DFT results

Task: estimate the WC result for Mn4N (space group Pm-3m) (remark: doubtful).
Answer: net magnetic moment 0.31 μB/atom
Experiment gives Mn4N (Pm-3m) a net moment of 0.22 μB/atom (on a bulk sample).

Q: What does DD-RSH-CAM give for InNbF8 (space group Amm2)?
A: The theoretical smallest direct gap is 9.761 eV and the median energy of the optical transitions is 16.22 eV.

Q: What does DFT-HSE06 give for Ge4RuP4 (space group P1)?
A: The theoretical smallest direct gap is 2.035 eV.

Task: estimate the SevenNet-0 (machine-learned potential) result for Zn2Hf7O16 (space group R-3).
Answer: formation energy -3.14 eV/atom